Simulation summary

Q: What does DFT-LDA give for CdBiS2I in C2/m?
A: The atomic volume is 25.7 A^3/atom.

Task: estimate the OFR2 result for LaPdZnGe2 in I-4m2, #119.
Answer: formation energy -0.75 eV atom⁻¹

Q: What does AM05 give for CaMg in Pm-3m (on the lattice of CaZn)?
A: The calculated band gap is 0.00 eV.

Q: What does MACE-MPA-0 (machine-learned potential) give for CaPd2PSi in I4mm, #107?
A: The B0 is 99 GPa.

Q: What does HISS give for Ti2Al in P63/mmc?
A: The calculated band gap is 0.00 eV.

Task: estimate the rVV10 result for SnGeSe3 in P21/c, #14.
Answer: atomic volume 28.5 A^3/atom

Task: estimate the GGA-PBEsol result for B3NP2 in Imm2, #44 (+3.6% uniaxial strain along [001]).
Answer: strain energy 14.45 meV per atom and tension-positive uniaxial stress 13.75 GPa

Task: estimate the SCAN+rVV10 result for L12 Ni3Sn in Pm-3m (+0.8% uniaxial strain along [001]).
Answer: atomic volume 12.3 A^3/atom
When unstrained Ni3Sn (Pm-3m) is measured, the volume is 13.03 Å³/atom (diffraction).

Q: What does r²SCAN give for Ti3ZnAl2 in P4/mmm, #123?
A: The near-Fermi-level density of states (DOS, window half-width ≈ 0.4 eV) is 0.848 states/eV per atom.

Task: estimate the PBEsol+DMFT result for Lu3Ni2O6 in I4/mmm, #139.
Answer: largest long-lived d-shell local moment in the paramagnetic state 0.528 μB, maximum equal-time d-shell moment 1.145 μB and mass enhancement m*/m 2.517

Task: estimate the GGA-PBEsol result for InSnIBr2 in C2/m, #12.
Answer: B0 12 GPa

Task: estimate the HSE result for SnPtS2Se2 in P3m1, #156.
Answer: calculated Eg (direct) 1.750 eV